ν-DyBO3 [P-1] | r2SCAN | electronic permittivity: 3.39 | lowest optical vibration at Γ: 80 cm⁻¹ | highest vibration at Γ, with the longitudinal shift: 1486 cm⁻¹
Au2O4Sr [I41/a, tetragonal] | HSE06 | calculated least direct gap: 3.34 eV | density: 9.22 g/cm³ | energy above competing phases: -174 meV/atom
HgAl2Te4 [I-4] | r2SCAN | density: 5.51 g/cm³ | energy above competing phases: -22 meV/atom | cohesive energy: 2.87 eV/atom [expt.: density 5.81 g/cm³ (defect chalcopyrite (uncertain))]
Cd2O3Zn [Imm2, orthorhombic] | HSE06 (remark: or more) | least vertical distance from the electrons' band to the next, near its edge, in HSE06: 3 eV | least vertical distance from the electrons' band to the next, near its edge, in HSE06, up to 5 eV: 5.00 eV
GeSeSn4Te4 [R3m, rhombohedral] | r2SCAN | volume: 30.9 Å³ per atom
wurtsalt N2ZnZr, temperature: 300 | Boltzmann equation in PET-MAD, on a structure that the potential relaxed and DFT didn't | share of the lattice thermal conductivity that is tunnelling between modes at 300 K by the Boltzmann equation in a learned potential: 2.53 % | share of the heat-carrying phonons' scattering that is by four-phonon collisions at 300 K by the Boltzmann equation in a learned potential: 8.2 % | free path beyond which half of the heat is carried at 300 K by the Boltzmann equation in a learned potential: 19.3 nm | lattice thermal conductivity along a at 300 K by the Boltzmann equation in a learned potential: 8.99 W/(m K) | lattice thermal conductivity along b at 300 K by the Boltzmann equation in a learned potential: 8.99 W/(m K) | lattice thermal conductivity along c at 300 K by the Boltzmann equation in a learned potential: 7.89 W/(m K)
SbSc5Te4 [Immm, orthorhombic] | r2SCAN | density: 5.58 g/cm³ | energy above competing phases: 58 meV/atom | cohesive energy: 4.42 eV/atom | states at Fermi level: 0.67 per eV per atom
P2-NaCoO2 [P63/mmc] | HSE06 | calculated least direct gap: 4.18 eV
C2V5(310) surface [C2/c, monoclinic] | r2SCAN | work function: 4.02 eV
Co3Te8 [R-3] | r2SCAN+rVV10 | net magnetic moment: 0.08 μB per atom
MnPt5 [Cmmm, orthorhombic] | r2SCAN | bulk modulus: 239 GPa
FO3SeTm [P21/c, monoclinic] | G0W0 with the Bethe-Salpeter equation (from r2SCAN) (remark: estimated for the indirect exciton, with the direct one at 5.87 eV; 4f levels left out) | calculated optical gap by G0W0 and the Bethe-Salpeter equation: 5.71 eV
Ba2Nb2O10Te [Pbca, orthorhombic] | r2SCANh | calculated band gap: 4.85 eV
SbTi2Zr [Cmcm, orthorhombic] | PBEsol | bulk modulus: 123 GPa
NaSbTe2 [R-3m] | HSE06+D3 | calculated least direct gap: 1.46 eV | calculated band gap with spin-orbit coupling: 0.99 eV | density: 5.70 g/cm³ | energy above competing phases: -27 meV/atom [expt.: NaSbTe2 (alloy, Fm-3m): band gap 0.47 eV; NaSbTe2 (cubic, Fm-3m): density 5.24 g/cm³ (X-ray density, metastable, quenched)]
NaS2Tl [Pna21, orthorhombic] | a switching path (energies and Berry phases in r2SCAN+rVV10) | ideal switching field: 10.2 MV/cm
InNi2Zr2 [P4/mbm, tetragonal] | r2SCAN | bulk modulus: 139 GPa
SiW [P213, cubic], spin-orbit: if heavy | the Boltzmann equation for a metal (r2SCAN, scaled by Ziman's formula, with PBEsol's spin-orbit correction) | phonon-limited resistivity at 77 K by Ziman's formula in r2SCAN, with any correction for spin-orbit coupling: 16.05 μΩ cm
cadmium indium selenide [I-42m, tetragonal] | r2SCAN's bands fitted to HSE06's (with spin-orbit coupling) | band gap of the bands used, in HSE06 with spin-orbit coupling: 1.55 eV
AgNpPt4 [F-43m, cubic] | r2SCAN+rVV10 | largest atomic moment: 3.25 μB | magnetisation: 0.00 T | size of the spin polarisation at Fermi level: 0.00 % | lead of parallel spins over the best other order: -15 meV per magnetic atom
LiS2Zr [R-3m, rhombohedral], anion: S | r2SCAN+rVV10 | energy of hydrolysis to H2S: -1.28 eV per H₂O
CoCu3Y4(101) surface [Pm, monoclinic] | r2SCAN | surface energy: 1.16 J/m²
Mg2HgS3 [Cmc21] | r2SCAN | density: 4.05 g/cm³ | energy above competing phases: 29 meV/atom | cohesive energy: 3.28 eV/atom
tantalum borate [I41/amd, tetragonal] | r2SCAN+rVV10 | density: 8.05 g/cm³ | energy above competing phases: -89 meV/atom | cohesive energy: 7.33 eV/atom [expt.: density 7.86 g/cm³ (behierite)]
CrAl7 [Fm-3m] | r2SCAN | largest atomic moment: 3.24 μB | magnetisation: 0.33 T | size of the spin polarisation at Fermi level: 12 % | lead of parallel spins over the best other order: 197 meV per magnetic atom
Hf2NZr [Cmmm, orthorhombic], no spin | r2SCAN | formation energy: -1.04 eV per atom
NaMn2Ge2 [I4/mmm] | r2SCAN | density: 4.91 g/cm³ | energy above competing phases: 26 meV/atom | cohesive energy: 3.23 eV/atom | states at Fermi level: 0.43 per eV per atom
O6Rh2Te [Pnnm, orthorhombic] | r2SCAN+U | shear modulus: 108 GPa | Young's modulus: 276 GPa
AlCdSbTe [R3m, rhombohedral] | r2SCAN+rVV10 | shear modulus: 22 GPa | Young's modulus: 58 GPa
MnO12Sb4 [P2, monoclinic] | r2SCAN+U | bulk modulus: 102 GPa
Al2La3O7(103) surface [I4/mmm, tetragonal] | r2SCAN | surface energy: 1.30 J/m²
Be2Sn2As3P [C2] | DD-RSH-CAM with spin-orbit coupling | calculated band gap: 1.28 eV